Calculated properties

Formula	Symmetry	System	Theory	Result	expt.
monoclinic BiLuO<sub>4</sub>	No. 15	-	DFT (r2SCAN)	atomic volume 12.7 Å³ per atom	-
orthorhombic Be<sub>2</sub>N<sub>3</sub>P	No. 36	+1.5% uniaxial strain along [001]	MACE-MPA-0 (machine-learned potential)	strain energy per atom 2.893 meV per atom; uniaxial normal stress (compression negative) 7.768 GPa	-
wurtzite BP	P63mc	+1.6% uniaxial strain along [0001], other dimensions held	hybrid DFT (HSE06)	calculated band gap E<sub>g</sub> 1.81 eV	unstrained BP (adamantine, F-43m): band gap = 2.0 eV (300 K)
Ge	-	-	DFT (PBEsol)	atomic volume 22.9 Å³ per atom	volume = 22.64 Å³/atom (298 K, diffraction)
rhombohedral Mo<sub>4</sub>S<sub>7</sub>Te	No. 160	-	DFT (r2SCAN)	lowest zone-center optical phonon frequency (negative if imaginary) 45.91 1/cm	-
TiTa2V3N6	P3m1	-	r2SCAN+D3(BJ)	density of states within about 0.4 eV of the Fermi energy 0.316 states/eV per atom	-
orthorhombic HgSeTe<sub>2</sub>Zn<sub>2</sub>	No. 44	+1% uniaxial strain along [010]	hybrid DFT (HSE06)	lowest zone-center optical phonon frequency (negative if imaginary) 30.95 1/cm	-
trigonal Cl<sub>6</sub>CsMgSb	No. 149	-	DFT (PBEsol)	second-order elastic constant C<sub>33</sub> 16.90 GPa; second-order elastic constant C<sub>44</sub> 6.14 GPa; Poisson's ratio from the Hill-averaged bulk and shear moduli 0.347; isotropic aggregate V<sub>P</sub> 2.890 km/s; isotropic aggregate V<sub>S</sub> 1.398 km/s; elastic Debye temperature θ<sub>D</sub> 145.4 K	-